{"formula": "Bi2 Br1 O4 Tl1", "sg": "Amm2", "xc": "r2SCANh", "calculated bandgap energy [eV]": 1.4}
{"formula": "palmierite-type lead orthovanadate", "xc": "HSE06 hybrid DFT", "calculated bandgap energy [eV]": 4.3}
{"formula": "Ba4 Cu3 O9 Sn1", "sg": "Pm-3n", "xc": "HSE06 hybrid DFT", "calculated bandgap energy [eV]": 2.3}
{"formula": "cotunnite (PbCl2)", "sg": "Pnma", "xc": "HSE06 hybrid DFT", "calculated bandgap energy [eV]": 4.8, "lab value": "band gap = 4.86 eV (orthorhombic, 5 K, from n=1 and n=2 excitons, assumed hydrogenic, exciton series)"}
{"formula": "Li2 S4 W1", "sg": "I-42m", "xc": "HSE06 hybrid DFT", "calculated bandgap energy [eV]": 2.6}
{"formula": "beryllium carbide", "sg": "Fm-3m", "xc": "r2SCAN+rVV10", "calculated bandgap energy [eV]": 1.5}
{"formula": "LTO lanthanum cuprate", "xc": "r2SCAN+rVV10", "calculated bandgap energy [eV]": 0.9}
{"formula": "Au1 Cl6 Cs2 Cu1", "sg": "I4/mmm", "xc": "HSE06 with spin-orbit coupling", "calculated bandgap energy [eV]": 0.9}
{"formula": "Pb2 Pd3 S2", "sg": "C222", "xc": "r2SCAN meta-GGA", "calculated bandgap energy [eV]": 0.0}
{"formula": "F1 Li4 N1", "sg": "P4/nbm", "xc": "DD-RSH-CAM", "calculated bandgap energy [eV]": 4.2}
{"formula": "dichromium pentoxide", "sg": "C2/m", "xc": "HSE06 hybrid DFT", "calculated bandgap energy [eV]": 3.2}
{"formula": "gadolinium chromium borate", "sg": "R32", "xc": "r2SCAN+U", "calculated bandgap energy [eV]": 3.2}
{"formula": "Cd4OF6", "sg": "P42/nmc", "xc": "DD-r2SCANH with spin-orbit coupling", "calculated bandgap energy [eV]": 5.6}
{"formula": "Ca2 O4 Ti1", "sg": "Pnma", "xc": "r2SCANh", "calculated bandgap energy [eV]": 5.6}
{"formula": "BeCl2", "sg": "I-43m", "xc": "r2SCAN0", "calculated bandgap energy [eV]": 9.2}
{"formula": "K1 La1 P2 Se6", "sg": "P21", "xc": "HSE06 hybrid DFT", "calculated bandgap energy [eV]": 2.8}
{"formula": "Cl1 Cu3 I2", "sg": "Cmc21", "xc": "HSE06+D3", "calculated bandgap energy [eV]": 2.7}
{"formula": "AgAlS2", "sg": "R-3m", "xc": "HSE06 hybrid DFT", "calculated bandgap energy [eV]": 1.9, "lab value": "AgAlS2 (I-42d): band gap = 3.13 eV (single crystal, room-temperature gap)"}
{"formula": "CrVO4-type ferric phosphate", "xc": "HSE06 hybrid DFT", "calculated bandgap energy [eV]": 3.4}
{"formula": "cesium tetrachlorogallate", "sg": "Cc", "xc": "HSE06 hybrid DFT", "calculated bandgap energy [eV]": 5.8}
{"formula": "Na3BO3", "sg": "Cmc21", "xc": "QSGW", "calculated bandgap energy [eV]": 8.7}
{"formula": "F6 Tl1 W1", "sg": "R-3", "xc": "r2SCAN+rVV10", "calculated bandgap energy [eV]": 0.6}
{"formula": "Ag1 K1 S1", "sg": "P63/mmc", "xc": "HSE06 hybrid DFT", "calculated bandgap energy [eV]": 1.4}
{"formula": "As1 Be1 H3 O5", "sg": "P1", "xc": "r2SCAN meta-GGA", "calculated bandgap energy [eV]": 5.1}
{"formula": "Ga1 Mg2 N5 Si2", "sg": "P21", "xc": "HSE06 hybrid DFT", "calculated bandgap energy [eV]": 5.0}
{"formula": "C3 K2 O9 Tl4", "sg": "Cm", "xc": "HSE06 hybrid DFT", "calculated bandgap energy [eV]": 4.3}
{"formula": "Eu1 H4 Mg1", "sg": "Cmc21", "xc": "r2SCAN meta-GGA", "calculated bandgap energy [eV]": 0.2}
{"formula": "RbSmTe2", "sg": "R-3m", "xc": "HSE06 hybrid DFT", "remark": "4f levels left out", "calculated bandgap energy [eV]": 1.9}
{"formula": "Cs3 I7 Ni2", "sg": "I4/mmm", "xc": "r2SCAN+U", "calculated bandgap energy [eV]": 1.1}
{"formula": "ErAl3(BO3)4", "sg": "R32", "xc": "r2SCAN0", "remark": "4f levels left out", "calculated bandgap energy [eV]": 8.8}
{"formula": "Cs1 Fe1 Mn2 Se4", "sg": "P2", "xc": "HSE06 hybrid DFT", "calculated bandgap energy [eV]": 1.9}
{"formula": "F6 Fe1 Hg1", "sg": "P-1", "xc": "r2SCAN+U+rVV10", "calculated bandgap energy [eV]": 0.9}